Cu₂GaBSe₄ [I-4, tetragonal] by PBEsol -> formation energy per atom -0.28 eV/atom
Ba3SrBi2 [Immm] by PET-OMAD-S (machine-learned potential) -> formation energy per atom -0.80 eV/atom
RuNiSi2 [P21] by MACE-MPA-0 (machine-learned potential) -> formation energy per atom -0.57 eV/atom
ZnSiN2 [P3m1] by PBEsol (remark: doubtful: it includes the strain energy of another functional's geometry) -> formation energy per atom -0.74 eV/atom
silver sulphide [Cmcm, orthorhombic] by PBEsol -> formation energy per atom -0.04 eV/atom; vs experiment: Ag2S (alpha, orthorhombic, P21/c): formation enthalpy -32.59 kJ/mol (298 K)
TiNbRu₂ [Fm-3m, cubic] by PET-MAD-S 1.6 (machine-learned potential) -> formation energy per atom -0.56 eV/atom
MnSnAs₂O₈ [C2/m, monoclinic] by r2SCAN (remark: doubtful: it includes the strain energy of another functional's geometry) -> formation energy per atom -1.61 eV/atom
Li₁₅Si₄ [I-43d, cubic] by PBEsol -> formation energy per atom -0.24 eV/atom; vs experiment: formation enthalpy -437 kJ/mol (powder, 298 K)
Ba₃TiO₅ [I4/mcm, tetragonal] by LDA (remark: doubtful: it includes the strain energy of another functional's geometry) -> formation energy per atom -3.16 eV/atom
Rb₂Pd₃Se₄ [Fddd, orthorhombic] by revPBE (remark: doubtful: it includes the strain energy of another functional's geometry) -> formation energy per atom -0.74 eV/atom
CrVO₃ [R3c, rhombohedral] by r²SCAN+rVV10 (remark: not the ground state) -> formation energy per atom -2.57 eV/atom
marcasite-type ruthenium diarsenide by PBE (remark: doubtful: it includes the strain energy of another functional's geometry) -> formation energy per atom -0.35 eV/atom
Pt₃Te₂Se₄, atomically thin sheet by PET-OMAD-S (machine-learned potential) -> formation energy per atom -0.33 eV/atom
Ga4Al3PAs6 [R3m] by PBEsol -> formation energy per atom -0.37 eV/atom
Si₂As₃PO₁₄ [P1, triclinic] by MACE-MPA-0 (machine-learned potential) -> formation energy per atom -1.81 eV/atom
GeSi2N4 [P21/m] by PBEsol (remark: doubtful) -> formation energy per atom -0.82 eV/atom
WMoS4 [Cm] by LDA (remark: doubtful: it includes the strain energy of another functional's geometry) -> formation energy per atom -1.07 eV/atom
Janus PtSSe [P3m1, trigonal], atomically thin sheet, 1 layer by optB88-vdW -> formation energy per atom -0.34 eV/atom
AlN [P-6m2] by PET-OMat-S (machine-learned potential) (remark: doubtful: it includes the strain energy of another functional's geometry) -> formation energy per atom -1.01 eV/atom; vs experiment: AlN (wurtzite, P63mc): formation enthalpy -318.4 kJ/mol (300 K)
MgHfTiO₅ [Amm2, orthorhombic] by MACE-MPA-0+D3(BJ) (machine-learned potential) -> formation energy per atom -3.35 eV/atom
PrFe2GaSb [I4mm] by SevenNet-l3i5 (machine-learned potential) (remark: doubtful: it relaxed to a cell whose proportions differ from the given one's by over 8%) -> formation energy per atom -0.33 eV/atom
zirconium dioxide [Pca2₁, orthorhombic] by PBEsol -> formation energy per atom -3.55 eV/atom; vs experiment: ZrO2 (phase not stated): formation enthalpy -3.7915 eV/atom (single crystal, 298.15 K, combustion calorimetry)
Ta2NbN3 [Imm2] by MACE-MPA-0 (machine-learned potential) -> formation energy per atom -1.02 eV/atom
Ti₃MoN₂ [Imm2, orthorhombic] by PET-OMAD-S (machine-learned potential) -> formation energy per atom -1.25 eV/atom
EuAl₄ [I4/mmm, tetragonal] by r2SCAN (remark: doubtful: it includes the strain energy of another functional's geometry) -> formation energy per atom -0.33 eV/atom
Al₃GaAs₂Sb₂ [Pm, monoclinic] by PET-MAD-S 1.6 (machine-learned potential) -> formation energy per atom -0.38 eV/atom
Al3InSb3As [R3m] by PBE -> formation energy per atom -0.19 eV/atom
AlB₅N₆ [Cm, monoclinic], atomically thin sheet, 1 layer by r²SCAN+rVV10 (remark: doubtful: it includes the strain energy of another functional's geometry) -> formation energy per atom -1.21 eV/atom
HfZrSiGeO₈ [I-4m2, tetragonal] by PBE -> formation energy per atom -2.87 eV/atom
MgCdGe₂O₆ [R3, rhombohedral] by SevenNet-0+D3(BJ) (machine-learned potential) -> formation energy per atom -1.90 eV/atom
Y₂TaNbO₈ [P2, monoclinic] by SevenNet-0+D3(BJ) (machine-learned potential) -> formation energy per atom -3.26 eV/atom
HfZrS2Se2 [Cm] by PBE+D3(BJ) -> formation energy per atom -1.51 eV/atom